Computed values

crystal; symmetry; system; theory; remark; result; experiment
ScBrI2; P21/m; -; PBEsol; -; E_f -1.55 eV atom⁻¹; -
Ti2InSb3; P-4m2; -; HSE06; -; calculated energy band gap 0.00 eV; -
V₄GeSiN₂; P6̄m2, No. 187; -; r²SCAN; -; volume 11.3 Å3/atom; -
InAlP₂; P4̄m2, No. 115; biaxial ε∥ = +3%, (100) plane; rMGGAC; -; calculated energy band gap 1.92 eV; Al0.5In0.5P (alloy, F-43m): smallest direct gap = 2.69 eV (film, 5 K)
La₂PtTe; R3̄m, No. 166; -; AM05; -; "electronic DOS in a window of about ±0.2 eV centered on the Fermi energy 0.583 states/eV per atom; ⟨vF⟩ 2.842 10⁵ m/s"; -
Y₂Sb; P4/nmm, No. 129; -; MS-PBEl; -; volume 28.5 Å3/atom; -
aluminium niobate; F4̄3m, No. 216; -; HSE06; -; E_f -2.97 eV atom⁻¹; -
manganese diboride; Cmmm, No. 65; -; PBEsol+DMFT; not the ground state; calculated energy band gap 0.00 eV; MnB2 (P6/mmm): band gap = 0 eV (a metal, no gap)
Sn₃PbTe₄; Pm3̄m, No. 221; -; PBEsol; -; E_f -0.31 eV atom⁻¹; -
SrZn₅; P6/mmm, No. 191; -; r²SCAN; -; volume 18.2 Å3/atom; SrZn5 (Pnma): volume = 19.59 Å³/atom (diffraction)
VRu; P4/mmm, No. 123; -; revTPSS; -; "electronic DOS in a window of about ±0.2 eV centered on the Fermi energy 1.576 states/eV per atom; ⟨vF⟩ 3.085 10⁵ m/s"; -
Ta₂ZrMoP₄; Pmm2, No. 25; -; rMS-RPBEl; doubtful: it includes the strain energy of another functional's geometry; E_f -0.89 eV atom⁻¹; -
Cu4AlGaS6; Cm; -1.2% biaxial strain in the (001) plane; HSE06; -; calculated energy band gap 0.00 eV; -
TaVCu6Zn4; I4/mmm; at 20 GPa; r²SCAN+SOC; -; electronic DOS in a window of about ±0.4 eV centered on the Fermi energy 0.428 states/eV per atom; -
Cs₂VMnF₆; Fm3̄m, No. 225; -; PBEsol+U; -; net magnetic moment μ 0.20 μB per atom; -
RhAsSe; P213; at 20 GPa; r²SCAN; without LO-TO splitting; highest-frequency Γ mode without LO–TO splitting 327 cm-1; -